Calculated properties

## Ba3IrMn2O9 (space group #160), -4.5% biaxial strain in the (0001) plane
DFT (PBEsol) results
magnetic moment per atom: 0.06 μ_B/atom

## Mn4GeS8 (space group F-43m)
DFT (PBE) results
magnetic moment per atom: 0.30 μ_B/atom

## TlTe (space group #140), -1% biaxial strain in the (100) plane
DFT (PBE) results
average of the two in-plane principal stresses (tension taken as positive): -0.466 GPa

## In2PAs (space group P-4m2), +1.5% uniaxial strain along [001]
DFT (PBEsol) results
a-axis lattice constant: 4.213 Å
length of lattice vector c: 6.063 Å
mass per unit volume: 5.176 g/cm³
mean nearest-neighbor separation: 2.581 Å
shortest In–X distance (X in the first shell): 2.566 Å
distance from In to its farthest first-shell neighbor: 2.625 Å

## anatase-type ZrO2 (space group I41/amd)
DFT (PBEsol) results
structural energy difference relative to the C2/m form: -43.16 meV atom⁻¹

## InGaSe2, sheet
DFT (PBE) results
remark: doubtful
VBM depth below vacuum: 5.97 eV

## W3Al (space group #223)
DFT (PBEsol) results
V/N: 15.2 Å³/atom

## CsRbMnCl4 (space group #107), spins ferromagnetic
DFT (PBE) results
E_f: -1.65 eV per atom

## rutile ZnF2 (space group P42/mnm)
DFT (PBEsol) results
remark: without LO-TO splitting
highest Γ-point phonon frequency: 506 cm⁻¹
lab value: highest zone-centre phonon = 522 cm⁻¹ (rutile, single crystal, B2g, Raman)

## BaCaZr2O6 (space group P4/mmm)
DFT (LDA) results
remark: doubtful: it includes the strain energy of another functional's geometry
E_f: -3.60 eV per atom

## YScO3 (space group #194)
DFT (LDA) results
E_f: -3.92 eV per atom

## Ga2PAs (space group Cm)
DFT (PBEsol) results
electron effective mass m*: 0.15 m_e

## LiAgF2 (space group #31)
PET-MAD-S 1.6+D3(BJ) (machine-learned potential) results
V/N: 12.5 Å³/atom

## Ni2CuInBi (space group #156), on the lattice of Ni2AuInBi
WC results
DOS within ~0.2 eV of E_F: 0.371 states/eV per atom

## RhPtCu6 (space group #187)
DFT (PBEsol) results
V/N: 12.2 Å³/atom

## Sc2GaAlO6 (space group Cm), -1% uniaxial strain along [010]
r2SCAN+D3(BJ)-ATM results
energy relative to the unstrained structure: 1.049 meV atom⁻¹
axial stress under uniaxial loading (tensile positive): -3.101 GPa

## HfTiN2 (space group P-6m2), -1% biaxial strain in the (10-10) plane
CHGNet 0.3.0 (machine-learned potential) results
energy relative to the unstrained structure: 2.538 meV atom⁻¹
average of the two in-plane principal stresses (tension taken as positive): -4.058 GPa

## ScInAlN3 (space group #44), +1.6% uniaxial strain along [001]
DFT (PBEsol) results
distance from Sc to its farthest first-shell neighbor: 2.319 Å
average transverse strain: -0.367 %

## TaS2 (space group R-3m)
PBE+D3(BJ) results
DOS within ~0.2 eV of E_F: 0.478 states/eV per atom

## Zn4S3Se (space group #156), +0.5% biaxial strain in the (11-20) plane
DFT (PBEsol) results
energy relative to the unstrained structure: 0.361 meV atom⁻¹
average of the two in-plane principal stresses (tension taken as positive): 0.682 GPa

## KSr2AsI2 (space group #187)
hybrid DFT (HSE06) results
calculated min. direct gap: 1.499 eV

## SnMoO5 (space group #38), at 15 GPa
DFT (PBEsol) results
remark: doubtful
DOS within ~0.2 eV of E_F: 0.136 states/eV per atom

## CuS (space group #216)
PET-MAD-S 1.6 (machine-learned potential) results
remark: without LO-TO splitting
highest Γ-point phonon frequency: 287 cm⁻¹
lab value: CuS (P63/mmc): highest zone-centre phonon = 475 cm⁻¹ (film, Raman spectroscopy)

## Zn4SnSiO8 (space group #82)
DFT (PBE) results
remark: doubtful
directional harmonic mean hole mass ⟨1/m_h*⟩⁻¹: 3.795 m_e